Simulation summary

With rev-vdW-DF2, we obtain for Ge2SSe [Pmc2_1] an a of 3.786 Å, a cell length b of 4.352 Å, a lattice parameter c of 10.78 Å, a crystallographic density D_x of 4.794 g/cm³, an average nearest-neighbor distance ⟨d_NN⟩ of 2.487 Å and a shortest bond length from S to its first coordination sphere of 2.435 Å. With DFT (r2SCAN), we obtain for Cu3Sn intermetallic [P6_3/mmc] (-1.5% axial strain in the [1-100] direction) an a of 5.487 Å, a crystallographic density D_x of 9.159 g/cm³, an average nearest-neighbor distance ⟨d_NN⟩ of 2.602 Å, a shortest bond length from Sn to its first coordination sphere of 2.713 Å, a longest Sn–X distance (X = first-shell neighbor) of 2.795 Å and an average transverse strain of 0.601 %. As measured, unstrained Cu3Sn (orthorhombic Cu3Ti type, Pmmn) has a density of 8.9 g/cm³. With PBE+D3(BJ), we obtain for In2SeS [R3m] (at 2 GPa) an a of 3.895 Å, a lattice parameter c of 23.74 Å, a crystallographic density D_x of 5.441 g/cm³, an average nearest-neighbor distance ⟨d_NN⟩ of 2.571 Å, a shortest bond length from S to its first coordination sphere of 2.529 Å and a longest S–X distance (X = first-shell neighbor) of 2.529 Å. With DFT (r2SCAN), we obtain for AlGa3As3Sb [Amm2] an a of 4.096 Å, a cell length b of 8.191 Å, a lattice parameter c of 11.57 Å, a crystallographic density D_x of 4.986 g/cm³ and an average nearest-neighbor distance ⟨d_NN⟩ of 2.479 Å. With DFT (LDA), we obtain for RuNi intermetallic [R-3m] ((0001) in-plane biaxial strain of +0.8%) an a of 2.590 Å, a lattice parameter c of 12.27 Å, a crystallographic density D_x of 11.17 g/cm³, an average nearest-neighbor distance ⟨d_NN⟩ of 2.533 Å, a shortest bond length from Ni to its first coordination sphere of 2.533 Å and a longest Ni–X distance (X = first-shell neighbor) of 2.590 Å. With PBE+U, we obtain for Ag2NiGe2O6 [Fdd2] an a of 7.408 Å, a cell length b of 22.60 Å and a lattice parameter c of 7.705 Å. With DFT (PBEsol), we obtain for α-quartz SiO2 [P3221] an a of 4.958 Å, a lattice parameter c of 5.453 Å, a crystallographic density D_x of 2.578 g/cm³ and an average nearest-neighbor distance ⟨d_NN⟩ of 1.621 Å. Experimentally, it has a = 4.91, c = 5.4 Å (low quartz (trigonal), low-temperature form, called beta in source) and a density of 2.648 g/cm³ (quartz, single crystal, 298 K). Calculations on Ag4CuInSn2 intermetallic [Pm] ((010) in-plane biaxial strain of -1%) with DFT (r2SCAN) yield an a of 5.772 Å, a cell length b of 4.602 Å, a lattice parameter c of 5.819 Å, a crystallographic density D_x of 9.103 g/cm³, an average nearest-neighbor distance ⟨d_NN⟩ of 2.777 Å and a shortest bond length from Cu to its first coordination sphere of 2.684 Å. Calculations on alpha-BeI2 [Ibam] (-0.8% uniaxial strain along [001]) with PBE+D3(BJ) yield an a of 5.940 Å, a cell length b of 11.31 Å, a lattice parameter c of 5.928 Å, a crystallographic density D_x of 4.382 g/cm³, an average nearest-neighbor distance ⟨d_NN⟩ of 2.417 Å and a shortest bond length from I to its first coordination sphere of 2.417 Å. As measured, BeI2 (Ibam) has a = 6.025, b = 11.316, c = 6.035 Å (diffraction, on the paper's own axes). As measured, unstrained BeI2 (orthorhombic, Ibam) has a density of 4.325 g/cm³ (298 K). Calculations on SnSiO4 [P2] (at 3 GPa) with DFT (PBEsol) yield an a of 5.716 Å, a cell length b of 4.973 Å, a lattice parameter c of 8.228 Å, a crystallographic density D_x of 4.530 g/cm³, an average nearest-neighbor distance ⟨d_NN⟩ of 1.718 Å and a shortest bond length from Sn to its first coordination sphere of 1.929 Å. Calculations on RbO3Cl [R3m] with DFT (PBE) yield an a of 6.067 Å, a crystallographic density D_x of 2.865 g/cm³, an average nearest-neighbor distance ⟨d_NN⟩ of 1.821 Å, a shortest bond length from Rb to its first coordination sphere of 3.061 Å and a longest Rb–X distance (X = first-shell neighbor) of 3.169 Å. In the lab, RbO3Cl (R3m) shows a = 6.092, c = 8.129 Å (KBrO3 type) and a density of 3.19 g/cm³ (298 K). Calculations on alpha-FeBiO3 ((0001) in-plane biaxial strain of +1.5%) with DFT (PBEsol) yield an a of 5.628 Å, a lattice parameter c of 13.46 Å, a crystallographic density D_x of 8.438 g/cm³, an average nearest-neighbor distance ⟨d_NN⟩ of 2.019 Å, a shortest bond length from Bi to its first coordination sphere of 2.302 Å and a longest Bi–X distance (X = first-shell neighbor) of 2.470 Å. Experimentally, unstrained FeBiO3 (R3c) has a density of 8.37 g/cm³. Experimentally, unstrained FeBiO3 (rhombohedral, R3c) has a = 5.578, c = 13.862 Å (powder, XRD Rietveld). With PBE+D3(BJ), we obtain for InBiSe [P3m1] (+1.6% biaxial strain in the (0001) plane) an a of 4.162 Å, a lattice parameter c of 22.30 Å, a crystallographic density D_x of 7.996 g/cm³, an average nearest-neighbor distance ⟨d_NN⟩ of 2.974 Å, a shortest bond length from In to its first coordination sphere of 2.823 Å and a longest In–X distance (X = first-shell neighbor) of 3.182 Å. Calculations on Mn4Ni3Pd intermetallic [Im-3m] with DFT (LDA) yield an a of 5.717 Å, a crystallographic density D_x of 8.928 g/cm³, an average nearest-neighbor distance ⟨d_NN⟩ of 2.475 Å, a shortest bond length from Ni to its first coordination sphere of 2.475 Å and a longest Ni–X distance (X = first-shell neighbor) of 2.475 Å. Calculations on KCrGeO4 [P213] with PBE+U yield an a of 8.087 Å. With DFT (PBE), we obtain for the copper indium gallium oxide Cu2InGaO4 [Pmma] an a of 11.62 Å, a cell length b of 3.187 Å, a lattice parameter c of 5.554 Å, a crystallographic density D_x of 6.065 g/cm³, an average nearest-neighbor distance ⟨d_NN⟩ of 1.921 Å and a shortest bond length from Cu to its first coordination sphere of 1.862 Å. With DFT (PBE), we obtain for KFe2Se2 [I4/mmm] (at 1.5 GPa) (remark: doubtful) an a of 3.815 Å, a lattice parameter c of 13.17 Å, a crystallographic density D_x of 5.350 g/cm³, an average nearest-neighbor distance ⟨d_NN⟩ of 2.520 Å and an average distance from the Fe site to its 4 nearest neighbors of 2.313 Å. Calculations on Nb4CN3 [R-3m] with DFT (PBEsol) yield an a of 3.112 Å, a lattice parameter c of 30.48 Å, a crystallographic density D_x of 8.296 g/cm³, an average nearest-neighbor distance ⟨d_NN⟩ of 2.180 Å, a shortest bond length from C to its first coordination sphere of 2.173 Å and a longest C–X distance (X = first-shell neighbor) of 2.173 Å. With DFT (PBE), we obtain for the ruthenium palladium nickel silicide Ru2PdNiSi2 [P-6m2] an a of 4.054 Å, a lattice parameter c of 5.498 Å, a crystallographic density D_x of 8.983 g/cm³ and an average nearest-neighbor distance ⟨d_NN⟩ of 2.433 Å. Calculations on MgCdZn2S4 [P3m1] (+1.5% uniaxial strain along [0001]) with DFT (PBEsol) yield an a of 3.895 Å, a lattice parameter c of 13.08 Å, a crystallographic density D_x of 3.823 g/cm³, an average nearest-neighbor distance ⟨d_NN⟩ of 2.368 Å, a shortest bond length from S to its first coordination sphere of 2.325 Å and a longest S–X distance (X = first-shell neighbor) of 2.523 Å. Calculations on the cobalt nickel silicide Co2NiSi6 [I4/mmm] with DFT (PBE) yield an a of 3.799 Å, a lattice parameter c of 16.14 Å, a crystallographic density D_x of 4.921 g/cm³, an average nearest-neighbor distance ⟨d_NN⟩ of 2.314 Å, a shortest bond length from Si to its first coordination sphere of 2.301 Å and a longest Si–X distance (X = first-shell neighbor) of 2.346 Å. Calculations on the aluminum gallium antimonide Al3GaSb4 [P-43m] (at 3 GPa) with DFT (PBE) yield an a of 6.115 Å, a crystallographic density D_x of 4.630 g/cm³, an average nearest-neighbor distance ⟨d_NN⟩ of 2.647 Å, a shortest bond length from Sb to its first coordination sphere of 2.646 Å, a longest Sb–X distance (X = first-shell neighbor) of 2.649 Å and a volumetric change of -5.319 %. With DFT (PBEsol), we obtain for the lanthanum iron silicide LaFeSi [P4/nmm] an a of 4.046 Å, a lattice parameter c of 7.021 Å, a crystallographic density D_x of 6.439 g/cm³, an average nearest-neighbor distance ⟨d_NN⟩ of 2.530 Å, a shortest bond length from Si to its first coordination sphere of 2.303 Å and a longest Si–X distance (X = first-shell neighbor) of 2.303 Å. Measurements on LaFeSi (P4/nmm) find a = 4.052, c = 7.179 Å (Cu2Sb type). With PBE+U, we obtain for Ca2Mn2Ni5F18 [P-1] an a of 6.746 Å, a cell length b of 7.185 Å and a lattice parameter c of 7.701 Å.